First-principles data

Compound & Symmetry & Case & Method & Remark & Result & experiment \\
\hline
PdAu2Sn2Sb & P-4m2 & - & PET-MAD-S 1.6 (machine-learned potential) & without LO-TO splitting & maximum zone-center phonon frequency (no LO-TO splitting) 147 cm-1 & - \\
MnN & Fm-3m & - & GGA-PBEsol & - & atomic volume 8 Å3/atom & - \\
ordered Sn0.5Si0.5O2 & P21 & - & GGA-PBE & - & mass per unit volume 3.513 g/cm3; average nearest-neighbor distance 1.745 Å; lattice parameter along the a axis 5.296 Å; cell length b 4.862 Å; unit-cell edge length c 7.741 Å; angle between the a and c axes of the conventional cell 90.04 ° & - \\
wurtzite AlN & P63mc & -2.4% equibiaxial strain in (0001), other strain components zero & MEAM (force field) & - & lowest Γ-point phonon frequency excluding acoustic modes (imaginary reported as negative) 177.4 cm-1 & - \\
ordered TiS1.5Se0.5 & P3m1 & - & DFT-LDA & doubtful & electronic density of states near the Fermi level (within about 0.2 eV) 0.360 states/eV per atom & - \\
TiNbC2 & R-3m & - & GGA-PBEsol & - & atomic volume 10 Å3/atom & - \\
In3GaTe2Se2 & P3m1 & - & HSE & - & calculated smallest direct gap 0.879 eV & - \\
KF & Fm-3m & - & PBE+SOC & - & atomic volume 20 Å3/atom & volume 19.11 Å³/atom (diffraction) \\
CaMgPI & R3m & - & PET-MAD-S 1.6 (machine-learned potential) & - & atomic volume 27 Å3/atom & - \\
KLaSn2O6 & P4/mmm & started as P4/mmm & MACE-MPA-0+D3(BJ) (machine-learned potential) & - & enthalpy of formation -2.4 eV/atom & - \\
L12 Ni3Pt & - & - & r²SCAN & - & electronic density of states near the Fermi level (within about 0.2 eV) 1.244 states/eV per atom; Fermi-surface average of v_F 2.928 10⁵ m/s; spin polarization around the Fermi energy -75.39 %; max. atomic spin moment m_s 0.852 μB & - \\
GeHf2N4 & Pm & - & GGA-PBEsol & - & mean bond length between the Hf site and its 4 nearest neighbours 2.049 Å & - \\